First-principles data

At the PBEsol+SOC level, Sc₃CoIn₂ in P4/mmm (under biaxial strain of +2.4% in the (110) plane, other dimensions fixed) shows a magnetic moment per atom of 0.05 μB per atom.
At the HSE level, ordered Hf₀.₅Zr₀.₅Sb₀.₅P₀.₅ in R3m (remark: doubtful: it includes the strain energy of another functional's geometry) shows a heat of formation of -1.19 eV atom⁻¹.
According to Stillinger-Weber (force field), ordered Cd₀.₆Hg₀.₄Se₀.₂Te₀.₈ in I4̄m2 has a bulk elastic modulus of 44 GPa.
According to rev-vdW-DF2, CdI2-type silicon(IV) sulfide has a volume of 18.3 Å^3/atom. In experiments on SiS2 (I-42d), the volume is 21.34 Å³/atom (diffraction).
According to GGA-PBEsol, SrMgCu2Hg2 in P-3m1 has a frequency of the lowest Γ-point optical mode (negative values denote imaginary frequencies) of 51.68 1/cm.
At the GFN1-xTB (tight binding) level, Ga₂AlP₂As in Imm2 shows a frequency of the lowest Γ-point optical mode (negative values denote imaginary frequencies) of 78.75 1/cm.
According to r²SCAN, rhombohedral molybdenum diboride (at a pressure of 10 GPa) (remark: without LO-TO splitting) has a maximum zone-center phonon frequency (no LO-TO splitting) of 958 1/cm.
According to vdW-DF3-opt2, CaScCu2Si2 in P-3m1 has a heat of formation of -0.57 eV atom⁻¹.
According to OFR2, yttrium diboride (YB₂) in I4/mmm has a volume of 15.4 Å^3/atom. Experimentally, YB2 (P6/mmm) has a volume of 12.12 Å³/atom (diffraction).
According to HISS, In3AlP4 in R3m has a calculated band gap of 2.35 eV. Experiment gives In3AlP4 (alloy, P63mc) a band gap of 2.05 eV (nanostructure, 300 K, cathodoluminescence).
According to HSE, Rh₃Pd in I4/mmm has a calculated band gap of 0.00 eV.
At the MS1 level, Sc2NbZn in P4/mmm (remark: doubtful: it includes the strain energy of another functional's geometry) shows a heat of formation of -0.09 eV atom⁻¹.